{"formula": "PtMnSb", "sg": "I-4m2", "xc": "MACE-MPA-0 (machine-learned potential)", "remark": "not the ground state; doubtful", "cell volume per atom [A^3/atom]": 20.4, "measured": "PtMnSb (F-43m): volume = 19.86 Å³/atom (diffraction)"}
{"formula": "IrCo₄Ni₂", "sg": "Cm", "case": "+3.6% shear, axes [100] and [010]", "xc": "DFT (LDA)", "net magnetic moment μ [μB per atom]": 0.95}
{"formula": "SiWO₅", "sg": "Pm", "case": "+0.5% equibiaxial strain in (001)", "xc": "DFT-PBEsol", "remark": "doubtful", "electron band mass [m0]": 2.84}
{"formula": "HfSnS₄", "sg": "Imma", "case": "-2.25% biaxial strain parallel to (010), zero out-of-plane strain", "xc": "DFT-PBE", "theoretical bandgap [eV]": 0.19}
{"formula": "wurtzite MgTe", "sg": "P6₃mc", "case": "-1% equibiaxial strain in (0001)", "xc": "DFT-PBE", "reciprocal of the direction-averaged inverse hole effective mass [m0]": 0.488, "energy relative to the unstrained structure [meV/atom]": 1.335, "⟨σ∥⟩ (tension positive) [GPa]": -0.610}
{"formula": "LiHS", "sg": "Pmc2₁", "case": "-3% [010] uniaxial strain, lateral dimensions fixed", "xc": "DFT-PBEsol", "theoretical bandgap [eV]": 3.32}
{"formula": "SnF₂", "sg": "Fm3̄m", "xc": "HSE06@PBE", "theoretical bandgap [eV]": 4.27}
{"formula": "Cd₃SSeTe", "sg": "Imm2", "case": "+2% biaxial strain parallel to (001), zero out-of-plane strain", "xc": "DFT-PBE", "energy relative to the unstrained structure [meV/atom]": 5.975, "⟨σ∥⟩ (tension positive) [GPa]": 1.738}
{"formula": "ilmenite-type LiNbO₃", "sg": "R3̄", "xc": "GW (G0W0 from PBE)", "theoretical bandgap [eV]": 5.74, "measured": "LiNbO3 (R3c): band gap = 4.0 eV (approximate)"}
{"formula": "ZrWSn₂Se₄S₄", "sg": "C2/m", "case": "+0.75% equibiaxial strain in (100)", "xc": "revPBE", "remark": "doubtful: the average over energy may be far from the value at the Fermi level itself, and can even change the other way", "mean density of states in a window of roughly ±0.4 eV centred on EF [states/eV per atom]": 0.466}
{"formula": "stannite Cu₂MnSnSe₄", "xc": "optB86b-vdW", "mean density of states in a window of roughly ±0.2 eV centred on EF [states/eV per atom]": 0.213, "spin polarization near the Fermi level [%]": 10.19, "largest on-site spin moment [μB]": 3.996}
{"formula": "Li3Ag2MnF8", "sg": "Cm", "xc": "PBE+U", "E_form [eV atom⁻¹]": -2.49}
{"formula": "In₄AuSb₅", "sg": "R3m", "xc": "DFT-r2SCAN", "mean density of states in a window of roughly ±0.2 eV centred on EF [states/eV per atom]": 0.408}
{"formula": "Sc₂AlN₃", "sg": "C2/m", "xc": "DFT-PBE", "E_form [eV atom⁻¹]": -1.54}
{"formula": "LiInHf₂O₆", "sg": "Pmm2", "xc": "HSE06@PBE", "theoretical bandgap [eV]": 3.67}
{"formula": "Hg₂ZnS₂Se", "sg": "P3m1", "case": "-2% [11̄00] uniaxial strain", "xc": "Stillinger-Weber (force field)", "lowest zone-centre optic mode frequency (negative when imaginary) [cm⁻¹]": 45.11}
{"formula": "chalcopyrite CdGeP₂", "xc": "DFT-PBE", "cell volume per atom [A^3/atom]": 23.4, "measured": "volume = 22.15 Å³/atom (diffraction)"}
{"formula": "TlAlPAs", "sg": "P3m1", "xc": "PET-OMAD-S (machine-learned potential)", "modulus of rigidity (Hill average) [GPa]": 28.37, "Young's modulus (Voigt–Reuss–Hill average) [GPa]": 73.51, "elastic constant C11 [GPa]": 99.95, "elastic constant C12 [GPa]": 45.71, "elastic constant C13 [GPa]": 31.09, "elastic constant C33 [GPa]": 124.2}
{"formula": "NaBi", "sg": "P4/mmm", "xc": "optB88-vdW", "elastic constant C33 [GPa]": 45.89, "elastic constant C44 [GPa]": 11.02, "Voigt-Reuss-Hill Poisson ratio ν_VRH": 0.282, "speed of sound (longitudinal, polycrystalline) [km/s]": 2.728, "transverse acoustic velocity vT in polycrystalline form [km/s]": 1.502, "ΘD (elastic) [K]": 162.1, "measured": "Debye temperature = 140 K (tetragonal, calorimetric, low-temperature heat capacity)"}
{"formula": "geikielite (MgTiO₃)", "sg": "R3̄", "xc": "HSEsol", "theoretical minimum direct energy gap [eV]": 5.195, "measured": "band gap = 3.7 eV (geikielite)"}
{"formula": "CrMoO₆", "sg": "P4mm", "xc": "DFT (LDA)", "remark": "doubtful: it relaxed to a cell whose proportions differ from the given one's by over 8%", "E_form [eV atom⁻¹]": -1.98}
{"formula": "HfGe₂Si₃N₈", "sg": "C2", "case": "-3% equibiaxial strain in (001)", "xc": "DFT (LDA)", "theoretical minimum direct energy gap [eV]": 1.745}
{"formula": "Mg₁₀GaBi", "sg": "C2", "xc": "DFT-PBE", "remark": "doubtful: the k-mesh, or the interpolation on it, may be too coarse", "unit-cell edge length a [Å]": 10.83, "lattice parameter c [Å]": 9.672, "angle between the a and c axes of the conventional cell [deg]": 106.6}
{"formula": "ordered Cs₁.₅K₀.₅AgSb", "sg": "Pm", "xc": "HSE06@PBE", "theoretical minimum direct energy gap [eV]": 1.633}